Computed values

According to HISS+SOC, K2GeCl6 (I4/m, No. 87) (+3% shear strain between [100] and [001]) has a calculated band gap of 3.94 eV.

According to HSEsol, 10H-ZnS (P63mc, No. 186) (-0.8% biaxial strain in the (0001) plane) has a calculated smallest direct gap of 3.271 eV. In the lab, unstrained ZnS (zinc-blende, F-43m) shows a band gap of 3.67 eV (298 K, direct, optical absorption).

At the r2SCAN level, BaSrSi (Pnma, No. 62) shows a shear modulus (Hill average) of 16.80 GPa, a Young's modulus (Hill average) of 42.30 GPa, a Poisson's ratio (Hill average) of 0.259, a longitudinal speed of sound in a polycrystal of 3.651 km/s and a transverse speed of sound in a polycrystal of 2.083 km/s.

According to r2SCAN, BaMgHg2Al2 (P-3m1, No. 164) has a volume of 24.9 Å³ per atom.

According to PBEsol, Sc2PdAg (P4/mmm, No. 123) has a calculated band gap of 0.00 eV.

At the r²SCAN+D3(BJ)-ATM level, KBiSe2 (R3m, No. 160) shows a calculated smallest direct gap of 1.774 eV. Measurements on KBiSe2 (alloy, Fm-3m) find a band gap of 0.84 eV (diffuse reflectance).

According to r2SCAN, HfTi2S3 (P-62c, No. 190) has a volume of 15.7 Å³ per atom.

At the LDA level, SrMgGe (Pnma, No. 62) shows a volume of 24.2 Å³ per atom.

According to PBEsol, YC (R-3m, No. 166) has a volume of 15.8 Å³ per atom.

According to r²SCANh, ordered GaSe0.5S0.5 (P3m1, No. 156) has a calculated band gap of 2.25 eV.

According to r2SCAN, Ga4Al2As5Sb (P3m1, No. 156) (remark: without LO-TO splitting) has a top optical phonon of 384 cm⁻¹.

According to HSE06, Sn2Si7C (R3m, No. 160) (+1.5% biaxial strain in the (0001) plane) has a volume of 21.0 Å³ per atom.

At the HSE06 level, Sr2TeH2 (I4/mmm, No. 139) (remark: doubtful: it includes the strain energy of another functional's geometry) shows an energy of formation of -1.13 eV per atom.

At the r2SCAN level, NaLa2TaSO5 (Pc) shows an energy of formation of -3.08 eV per atom.

At the r2SCAN level, Cd4BeTe5 (R3m, No. 160) shows a calculated smallest direct gap of 1.383 eV.

At the PET-OMAD-S (machine-learned potential) level, PbGe5C2 (Pmm2, No. 25) shows a bulk modulus of 84 GPa.

According to PBEsol, VW2CN2 (C2, No. 5) has a lowest optical phonon at the zone centre (negative if imaginary) of 223.2 cm⁻¹.

According to PET-MAD-S 1.6+D3(BJ) (machine-learned potential), HfZrSnS6 (Cm, No. 8) (+2% biaxial strain in the (001) plane) has a volume of 23.3 Å³ per atom.

According to MACE-MPA-0 (machine-learned potential), LuSc2AlO6 (R3, No. 146) has an energy of formation of -3.53 eV per atom.

According to PBEsol, YCd2AsO6 (R3, No. 146) has a bulk modulus of 158 GPa.

At the HSE06 level, ordered Sc0.625Ga0.375N (R-3m, No. 166) (on the lattice of Sc5Al3N8) shows a calculated smallest direct gap of 2.686 eV.

According to LDA+U, NaMgZnBO3Br2 (R3, No. 146) (remark: doubtful) has a hole mass (harmonic mean over directions) of 2.879 m_e.

According to HSE12s, In2AlSb3 (Cm, No. 8) has a volume of 25.8 Å³ per atom.

At the r²SCAN+SOC level, WC-type ZrTe shows a density of states within about 0.2 eV of the Fermi level of 0.151 states/eV per atom and a mean Fermi velocity of 2.936 10⁵ m/s.

According to HSE06, BaAgGa6 (P4/mmm, No. 123) has an energy of formation of -0.31 eV per atom.

According to PET-OMAD-S (machine-learned potential), Ga2B2P3Sb (R3m, No. 160) has a bulk modulus of 97 GPa.

According to HSE06, NaNCO (R-3, No. 148) has a calculated band gap of 6.37 eV.

According to r2SCAN, B3AlN3As (Cm, No. 8) has a density of 4.154 g/cm³, a mean distance to the nearest neighbour of 1.648 Å, a lattice constant a of 9.781 Å, a lattice constant b of 2.912 Å, a lattice constant c of 5.035 Å and a β of the conventional cell of 100.5 °.

According to r2SCAN, Ru2Cu (P63/mmc) has a resistivity from phonons at 300 K (in the basal plane) of 20.09 μΩ cm, a resistivity from phonons at 300 K (along c) of 28.42 μΩ cm, an electron-phonon coupling constant λ of 0.845 and an electrons' mean free path at 300 K of 3.059 nm.

At the PBEsol level, BaPdCuGa (R3m, No. 160) (+3% biaxial strain in the (0001) plane, other dimensions held) shows a lowest optical phonon at the zone centre (negative if imaginary) of 42.45 cm⁻¹.

According to r2SCAN, HfMoCN (P-6) has a density of 10.45 g/cm³, a mean distance to the nearest neighbour of 2.087 Å, a lattice constant a of 5.310 Å, a lattice constant c of 5.867 Å and a mean distance from the Hf site to its first shell of neighbours of 2.234 Å.

According to HISS, Nb2PtNi (Cmmm, No. 65) has a calculated band gap of 0.00 eV.